Calculated properties

compound; space group; theory; remark; result; measured
Ga4LaNd3O12; #6; HSE06; 4f levels left out; calculated electronic band gap E_g with SOC included 5.54 eV; -
Cu16S32Si7Zn8Zr; #8; r2SCANh; -; "calculated electronic band gap E_g with SOC included 2.40 eV; mass density 4.06 g/cc; energy relative to competing phases 15 meV per atom"; -
Mg8Hg7Zn16SnS32; P-42m; r2SCANh; -; "calculated electronic band gap E_g with SOC included 1.39 eV; mass density 4.48 g/cc; energy relative to competing phases 51 meV per atom"; -
Mg7O32RaZn24; #1; r2SCANh; -; "calculated electronic band gap E_g with SOC included 2.71 eV; mass density 5.34 g/cc; energy relative to competing phases 54 meV per atom"; -
CaMg15S8Te8; #5; HSEsol; -; "calculated electronic band gap E_g with SOC included 3.16 eV; mass density 3.17 g/cc; energy relative to competing phases 82 meV per atom"; -
Ba15O40SrTe8; #1; r2SCANh; -; "calculated electronic band gap E_g with SOC included 4.29 eV; mass density 6.29 g/cc; energy relative to competing phases 48 meV per atom"; -
Ba8N24SW7; #1; HSE06; -; "calculated electronic band gap E_g with SOC included 2.15 eV; mass density 6.85 g/cc; energy relative to competing phases 175 meV per atom"; -
Al8In8O32SnZn7; #42; r2SCANh; -; "calculated electronic band gap E_g with SOC included 1.70 eV; mass density 5.68 g/cc; energy relative to competing phases 130 meV per atom"; -
Br40Hg7MgTl24; #119; HSEsol; -; "calculated electronic band gap E_g with SOC included 2.52 eV; mass density 6.94 g/cc; energy relative to competing phases 21 meV per atom"; -
Ag8Hf3Zr(PO4)8; P-1; r2SCANh; -; "calculated electronic band gap E_g with SOC included 4.29 eV; mass density 5.08 g/cc; energy relative to competing phases 46 meV per atom"; -
Ag7Nb4O24RbTa4; #107; HSE06; -; "calculated electronic band gap E_g with SOC included 2.86 eV; mass density 7.67 g/cc; energy relative to competing phases 48 meV per atom"; -
Al32Ge16Te15Se; P-4; HSEsol; -; "calculated electronic band gap E_g with SOC included 1.38 eV; mass density 4.00 g/cc; energy relative to competing phases 2 meV per atom"; -
Y16Zr15TiO56; R-3m; HSE06; -; calculated electronic band gap E_g with SOC included 4.43 eV; -
Pb16Ti7SiO32; Cm; r2SCANh; -; "calculated electronic band gap E_g with SOC included 3.40 eV; mass density 7.04 g/cc; energy relative to competing phases 104 meV per atom"; -
BaO12Sr3Ti4; #107; HSE06; -; "calculated electronic band gap E_g with SOC included 3.38 eV; mass density 5.38 g/cc; energy relative to competing phases 5 meV per atom"; Ba0.25Sr0.75TiO3 (alloy, Pm-3m): band gap 3.4 eV (film, UV-vis spectrophotometry)
B4C16HgMgN16; #164; HSE06+D3; -; "calculated electronic band gap E_g with SOC included 6.30 eV; mass density 1.87 g/cc; energy relative to competing phases 638 meV per atom"; -
CaZn15Be16Te32; I-4m2; HSEsol; -; "calculated electronic band gap E_g with SOC included 2.19 eV; mass density 5.40 g/cc; energy relative to competing phases 49 meV per atom"; -
InO48Sr16Ta8Y7; #87; HSE06; -; calculated electronic band gap E_g with SOC included 5.43 eV; -
PbZn11Ti24O60; Imm2; HSE06; -; calculated electronic band gap E_g with SOC included 3.75 eV; -
Co3Mg4O32P8SnSr4; #1; r2SCANh; -; "calculated electronic band gap E_g with SOC included 2.91 eV; mass density 3.99 g/cc; energy relative to competing phases 44 meV per atom"; -
Al27As26N; #1; HSE06; -; "calculated electronic band gap E_g with SOC included 1.88 eV; mass density 3.71 g/cc; energy relative to competing phases 36 meV per atom"; -
Ca4O20Si4Sn3Ti; #2; HSE06; -; calculated electronic band gap E_g with SOC included 5.19 eV; -
ScGa15Al16As32; I-42m; r2SCANh; -; "calculated electronic band gap E_g with SOC included 1.87 eV; mass density 4.45 g/cc; energy relative to competing phases 28 meV per atom"; -
BiCu16Al15Se16S16; C2; r2SCANh; -; "calculated electronic band gap E_g with SOC included 1.84 eV; mass density 4.36 g/cc; energy relative to competing phases 29 meV per atom"; -
Sr15PbIn16O40; P1; r2SCANh; -; "calculated electronic band gap E_g with SOC included 2.33 eV; mass density 5.94 g/cc; energy relative to competing phases 56 meV per atom"; -
Sr8Hg7BeS16; P-1; r²SCAN; -; calculated electronic band gap E_g with SOC included 2.59 eV; -
HgTi8Sn15O32; Cm; r2SCANh; -; "calculated electronic band gap E_g with SOC included 1.70 eV; mass density 5.65 g/cc; energy relative to competing phases 70 meV per atom"; -
AlGa7Sb8; #216; HSE06; -; "calculated electronic band gap E_g with SOC included 0.60 eV; mass density 5.34 g/cc; energy relative to competing phases 2 meV per atom"; -
Ba15Hf4MgO48Ti12; #8; HSE06; -; "calculated electronic band gap E_g with SOC included 4.14 eV; mass density 6.47 g/cc; energy relative to competing phases 24 meV per atom"; -
GaIn7S48Sb24; #8; HSE06+D3; -; "calculated electronic band gap E_g with SOC included 1.90 eV; mass density 4.56 g/cc; energy relative to competing phases 114 meV per atom"; -
Al31InSi16Te16; #3; HSEsol; -; "calculated electronic band gap E_g with SOC included 1.36 eV; mass density 3.43 g/cc; energy relative to competing phases 44 meV per atom"; -
InGa3(NO2)4(NO3)16; I-4; HSE06+D3; -; "calculated electronic band gap E_g with SOC included 3.81 eV; mass density 2.35 g/cc; energy relative to competing phases 1 meV per atom"; -